First-principles data

At the revPBE0 level, Ga1 N1 O1 Zn1 [Pmc2₁, orthorhombic] shows a computed electronic band gap of 3.38 eV.

Experimentally, Ba1 S2 (C2/c) has a band gap of 2.72 eV (nanostructure, diffuse reflectance). At the HSE06 level, Ba1 S2 [I4/mcm, tetragonal] (in the unit cell of SrS₂) shows a computed electronic band gap of 2.23 eV.

At the GLLB-SC level, In3 Ru1 [P4₂/mnm, tetragonal] shows a computed electronic band gap of 0.46 eV.

According to r2SCAN+D3(BJ), HfZrSn2Se4Te4 [C2/m] has a computed electronic band gap of 0.00 eV.

At the GLLB-SC level, Cd1 Mg1 O2 [R3̄m, rhombohedral] ((0001) in-plane biaxial strain of +0.8%) shows a computed electronic band gap of 3.16 eV.

At the AM05 level, Pd1 S2 Ti1 [R3̄m, rhombohedral] shows a computed electronic band gap of 0.00 eV.

At the MN15 level, CsSrH2F [P4/mmm] (+1% biaxial strain in the (001) plane) shows a computed electronic band gap of 5.14 eV.

According to r2SCAN+rVV10, Mg4Co3PtSb4 [P-43m] has a computed electronic band gap of 0.00 eV.

According to PBEsol, Al4 As1 P3 [P3m1, trigonal] has a computed electronic band gap of 1.55 eV.

In the lab, Al1 Ga1 O3 (alloy, R-3c) shows a band gap of 6.45 eV (film, XPS energy-loss onset). According to M06-2X, Al1 Ga1 O3 [R3m, rhombohedral] has a computed electronic band gap of 7.39 eV.

According to r2SCAN+rVV10, Ge1 S5 Sr4 [I4, tetragonal] (at a pressure of 2 GPa) has a computed electronic band gap of 2.52 eV.

At the LAK level, Be1 Cl4 Cu2 [I4̄2m, tetragonal] (at a pressure of 16 GPa) shows a computed electronic band gap of 3.50 eV.